Q: What does DFT (PBEsol) give for zinc oxide (ZnO) (uniaxially strained by +0.5% along [11-20])?
A: The mean atomic volume is 11.9 Å3/atom.
When unstrained ZnO (P63mc) is measured, the volume is 11.90 Å³/atom (293 K, diffraction).

Task: estimate the DFT (PBEsol) result for ordered W0.2Mo0.8C (space group Amm2) (-1.6% (001) biaxial strain).
Answer: mean atomic volume 10.0 Å3/atom

Q: What does DFT (PBE) give for ordered W0.25Mo0.75N (space group P-3m1) (uniaxially strained by +2% along [1-100])?
A: The mean atomic volume is 10.2 Å3/atom.

Q: What does DFT (PBEsol) give for iron nickel carbide (Fe3Ni3C2) (space group C2)?
A: The mean atomic volume is 9.6 Å3/atom.